First-principles data

| compound | space group | system | theory | computed smallest direct gap [eV] | experiment |
|---|---|---|---|---|---|
| Ruddlesden-Popper O4Sr2Ti | I4/mmm, #139 | at 5 GPa | PBEsol | 2.140 | - |
| CdMgSSe | Pmm2, #25 | - | GW (G₀W₀@PBE) | 2.615 | - |
| AlGa5N6 | Cm, #8 | - | HSE06@PBE | 3.560 | - |
| Cs2S3 | Cmc2_1, #36 | -1% biaxial strain in the (010) plane | r2SCAN+rVV10 | 1.722 | - |
| fluorite-type SnO2 | Fm-3m | - | SCAN | 2.011 | SnO2 (P42/mnm): band gap = 3.6 eV (bulk) |
| Pb2Se4Si | P2_1/c, #14 | - | HSE06@PBE | 2.365 | - |
| PbFCl-type BrCaF | - | - | HSE06 | 6.637 | - |
| GaIn3P4 | P3m1, #156 | - | HSE06@PBE | 1.126 | In0.75Ga0.25P (P63mc): band gap = 1.6 eV (nanostructure, 10 K, photoluminescence assigned to band-to-band emission) |
| GeMg2O6Si | Cc, #9 | - | HSE06@PBE | 5.396 | - |
| Ga2AlBN4 | Pm | - | PBE0@PBE | 4.494 | - |
| Al2O6PbZr | P4/mmm, #123 | - | PBEsol | 2.649 | - |
| BrClO5Pb3W | Cmcm, #63 | -1% biaxial strain in the (010) plane | PBEsol0 | 4.385 | - |